Computed values

## SnNa₄O₄ (space group P1̄)
r²SCAN results
phononic thermal conductivity κ_ph parallel to the crystallographic a axis at 300 K from the BTE at the r2SCAN level: 3.19 W m⁻¹ K⁻¹
lattice thermal cond. κ_latt ∥ b (T = 300 K, r2SCAN, Boltzmann eq.): 3.20 W m⁻¹ K⁻¹
lattice thermal conductivity along the c axis at 300 K (BTE, r2SCAN): 2.96 W m⁻¹ K⁻¹
κ-weighted median phonon MFP (r2SCAN, BTE, 300 K): 21.8 nm
r2SCAN-BTE orientationally averaged lattice thermal conductivity at 300 K in the isotopically pure limit: 3.18 W m⁻¹ K⁻¹
proportion of heat-carrying phonon scattering due to four-phonon interactions in an r2SCAN BTE calculation at 300 K: 8.0 %

## PbTeO₃ (space group P4₁), temperature: 300
r²SCAN results
lattice thermal conductivity along the c axis at 300 K (BTE, r2SCAN): 0.69 W m⁻¹ K⁻¹

## Sn₃Co₂Te₂Se (space group P1̄), temperature: 300
Boltzmann equation in PET-MAD, on a structure that the potential relaxed and DFT didn't results
directionally averaged lattice contribution to the thermal conductivity at 300 K (MLFF + BTE): 4.85 W m⁻¹ K⁻¹
highest principal lattice thermal conductivity at 300 K from the Peierls–Boltzmann equation with a machine-learned force field: 5.45 W m⁻¹ K⁻¹
MLIP-BTE phonon thermal conductivity at 300 K, minimised over all directions: 4.14 W m⁻¹ K⁻¹
ratio of maximum to minimum directional lattice thermal conductivity at 300 K from the Boltzmann transport equation with a machine learning interatomic potential: 1.32
average isotopically pure lattice thermal conductivity at 300 K (BTE, machine-learning potential): 4.93 W m⁻¹ K⁻¹
avg. phonon linewidth/frequency (300 K, BTE, ML potential): 0.83 %

## MgTe (space group P63/mmc)
HSE06 results
computed E_g^dir: 2.18 eV
lab value: MgTe (F-43m): band gap 3.5 eV (quoted in the Experimental column of Table 1)